{"compound": "SrGaSiH", "space_group": "P3m1", "system": "+2.4% biaxial strain in the (10-10) plane, other dimensions held", "method": "PBEsol", "remark": "without LO-TO splitting", "highest zone-center phonon [cm-1]": 1091}
{"compound": "C14H12N2O4", "space_group": "P-1", "method": "GLLB-SC", "remark": "doubtful", "electron effective mass [m_e]": 4.32}
{"compound": "Pt5Ag", "space_group": "P4/mmm", "method": "WC+SOC", "density of states within about 0.2 eV of the Fermi level [states/eV per atom]": 1.320}
{"compound": "Zr6CuTe2", "space_group": "P-62m", "method": "PET-MAD-S 1.6 (machine-learned potential)", "formation energy [eV/atom]": -0.61}
{"compound": "RuCoNi2Si8", "space_group": "R-3m", "system": "at 6 GPa", "method": "vdW-DF3-opt2", "density of states within about 0.4 eV of the Fermi level [states/eV per atom]": 0.257}
{"compound": "Pt8CuAg", "space_group": "P4/m", "method": "MACE-MPA-0 (machine-learned potential)", "formation energy [eV/atom]": -0.01}
{"compound": "NaLiZnS2", "space_group": "P3m1", "system": "-0.75% biaxial strain in the (0001) plane", "method": "PET-OMat-S (machine-learned potential)", "energy relative to the unstrained cell [meV/atom]": 0.681, "mean in-plane stress, positive in tension [GPa]": -0.792}
{"compound": "BeCd3Te3S", "space_group": "R3m", "method": "HISS+SOC", "calculated band gap [eV]": 1.90}
{"compound": "ordered HgSe0.2Te0.8", "space_group": "I-4m2", "system": "+1.8% shear strain between [001] and [110]", "method": "Stillinger-Weber (force field)", "energy relative to the unstrained cell [meV/atom]": 0.603, "shear stress [GPa]": 0.326}
{"compound": "V3Te4", "space_group": "R-3", "method": "HISS", "volume [Å³/atom]": 25.0, "observed": "V3Te4 (C2/m): volume = 22.29 Å³/atom (diffraction)"}
{"compound": "Mg2AgAlTe4", "space_group": "I-42m", "method": "BEEF-vdW", "bulk modulus [GPa]": 36}
{"compound": "Fe5Ge", "space_group": "P-3m1", "method": "PBEsol", "formation energy [eV/atom]": -0.11}
{"compound": "TiMo3", "space_group": "R-3m", "system": "+3% biaxial strain in the (11-20) plane", "method": "LAK", "calculated band gap [eV]": 0.00}
{"compound": "Ca2Ti2SnO8", "space_group": "C2/m", "system": "-3% uniaxial strain along [001]", "method": "r²SCAN", "volume [Å³/atom]": 12.8}
{"compound": "NaMgSb", "space_group": "P4/nmm", "system": "+2% uniaxial strain along [110]", "method": "LAK", "volume [Å³/atom]": 27.8, "observed": "unstrained NaMgSb (P4/nmm): volume = 27.57 Å³/atom (diffraction)"}
{"compound": "PtNi6Au", "space_group": "P4/mmm", "method": "r²SCAN", "density of states within about 0.2 eV of the Fermi level [states/eV per atom]": 1.289, "spin polarisation near the Fermi level [%]": -76.08, "largest spin moment on one atom [μB]": 0.799}
{"compound": "SrLu2HfO6", "space_group": "R-3", "method": "PBEsol", "calculated smallest direct gap [eV]": 4.048}
{"compound": "CoIrAg14", "space_group": "Cmmm", "method": "LDA", "magnetic moment [μB/atom]": 0.09}
{"compound": "Ta2NbMo6", "space_group": "C2/m", "method": "r²SCAN", "mean distance from the Nb site to its 8 nearest neighbours [Å]": 2.784}
{"compound": "VNi2Si3", "space_group": "P-4m2", "method": "v2-sregTM", "density of states within about 0.4 eV of the Fermi level [states/eV per atom]": 0.616}
{"compound": "Y2Ta2Rh3", "space_group": "R-3m", "method": "MACE-MPA-0 (machine-learned potential)", "remark": "without LO-TO splitting", "highest zone-center phonon [cm-1]": 173}
{"compound": "Nb3Co8Pt", "space_group": "P3m1", "system": "at 9 GPa", "method": "PBEsol", "density of states within about 0.4 eV of the Fermi level [states/eV per atom]": 1.265, "spin polarisation near the Fermi level [%]": -5.37, "largest spin moment on one atom [μB]": 0.539}
{"compound": "SOBr2", "space_group": "P21/c", "system": "at 1 GPa", "method": "HSE06+D3(BJ)", "calculated band gap [eV]": 3.31}
{"compound": "tetragonal AGS", "system": "-0.8% biaxial strain in the (100) plane", "method": "evGW0@r²SCAN", "calculated smallest direct gap [eV]": 2.428, "observed": "unstrained AgGaS2 (I-42d): band gap = 2.7 eV (300 K, thermal gap)"}
{"compound": "Li2ScInS4", "space_group": "P2221", "method": "PBEsol", "electron effective mass [m_e]": 0.50}
{"compound": "TiZr2Rh4Zn", "space_group": "R-3m", "method": "PET-MAD-S 1.6 (machine-learned potential)", "volume [Å³/atom]": 16.0}
{"compound": "AlB4Sb3As2", "space_group": "R3m", "method": "PBEsol", "volume [Å³/atom]": 17.7}
{"compound": "PtCu3", "space_group": "Pmm2", "system": "-1% uniaxial strain along [010]", "method": "r²SCAN", "volume [Å³/atom]": 12.6}
{"compound": "Pt5Cu", "space_group": "P4/mmm", "method": "HSEsol", "bulk modulus [GPa]": 270}
{"compound": "SnO2", "system": "sheet", "method": "PBEsol", "hole mass (harmonic mean over directions) [m_e]": 3.574, "mean in-plane Young's modulus of the sheet [N/m]": 123.4}
{"compound": "8H-silicon carbide", "system": "-2.4% biaxial strain in the (11-20) plane, other dimensions held", "method": "EDIP (force field)", "energy relative to the unstrained cell [meV/atom]": 20.98, "mean in-plane stress, positive in tension [GPa]": -13.89}
{"compound": "CsICl6", "space_group": "R-3", "method": "r²SCAN", "onset of strong absorption (10 per μm) [eV]": 2.724, "reflectance at 589 nm [%]": 19.02, "refractive index at 589 nm": 2.547, "extinction coefficient at 589 nm": 0.000, "refractive index at 193 nm": 0.938, "extinction coefficient at 193 nm": 0.000}